Within DFT (r2SCAN), NbIr3 (space group Pm-3m) is found to have a bulk resistivity at room temperature of 7.8 uOhm cm. Within DFT-PBEsol, Cu1 Rh1 (space group P-3m1) (in the unit cell of RuRh) is found to have a bulk resistivity at room temperature of 13.0 uOhm cm. Within DFT (r2SCAN), Cu3Au-type ZrIr3 is found to have a bulk resistivity at room temperature of 9.3 uOhm cm. rocksalt SnAs was studied in DFT (r2SCAN), where its bulk resistivity at room temperature equals 9.4 uOhm cm. As measured, it has a resistivity of 50 μΩ cm (298 K). B2 RuAl (space group Pm-3m) (-3% (001) biaxial strain) was studied in DFT-PBEsol, where its bulk resistivity at room temperature equals 6.3 uOhm cm. Experimentally, unstrained RuAl (Pm-3m) has a resistivity of 14.3 μΩ cm (polycrystal, 300 K, van der Pauw). Within DFT-PBEsol, C54 TiSi2 (space group Fddd) (+1.5% strain applied along the [010] axis) is found to have a bulk resistivity at room temperature of 11.6 uOhm cm. When unstrained TiSi2 (Fddd) is measured, the resistivity is 15 μΩ cm (bulk). Within DFT-PBEsol, Mo1 N1 W1 (space group R3m) is found to have a bulk resistivity at room temperature of 31.8 uOhm cm. Within DFT-PBEsol, α-Hf (at 2 gigapascals) is found to have a bulk resistivity at room temperature of 29.1 uOhm cm. As measured, Hf (hcp, P63/mmc) at ambient pressure has a resistivity of 32 μΩ cm. AuCu3-type YIn3 (space group Pm-3m) (-0.5% (001) biaxial strain) was studied in DFT-PBEsol, where its bulk resistivity at room temperature equals 12.4 uOhm cm. Experiment gives unstrained YIn3 (Pm-3m) a resistivity of 8 μΩ cm (single crystal, 295 K, four-wire resistance). Within DFT-PBEsol, Ga3 Pt2 (space group P-3m1) (in the unit cell of Pt2Al3) is found to have a bulk resistivity at room temperature of 15.2 uOhm cm. AlB2-type ScB2 was studied in DFT (r2SCAN), where its bulk resistivity at room temperature equals 8.8 uOhm cm. As measured, it has a resistivity of 55 μΩ cm (293 K, approximate, read from a figure). Within DFT-PBEsol, rocksalt HfN (space group Fm-3m) (under biaxial strain of +3% in the (001) plane, other dimensions fixed) is found to have a bulk resistivity at room temperature of 15.3 uOhm cm. In experiments on unstrained HfN (rock-salt, Fm-3m), the resistivity is 33 μΩ cm (bulk, approximate). Rh1 Ru5 (space group R32) was studied in DFT-PBEsol, where its bulk resistivity at room temperature equals 8.9 uOhm cm. AlB2-type TiB2 (space group P6/mmm) (-4.5% biaxial strain in the (0001) plane) was studied in DFT (r2SCAN), where its bulk resistivity at room temperature equals 4.6 uOhm cm. When unstrained TiB2 (P6/mmm) is measured, the resistivity is 9 μΩ cm (298 K, probably sintered sample). Within DFT-PBEsol, C1 Hf1 Zr1 (space group R3m) (in the unit cell of HfTiC) is found to have a bulk resistivity at room temperature of 14.9 uOhm cm. Within DFT-PBEsol, Ag1 Al1 Cu1 Ti1 (space group P4mm) is found to have a bulk resistivity at room temperature of 17.1 uOhm cm.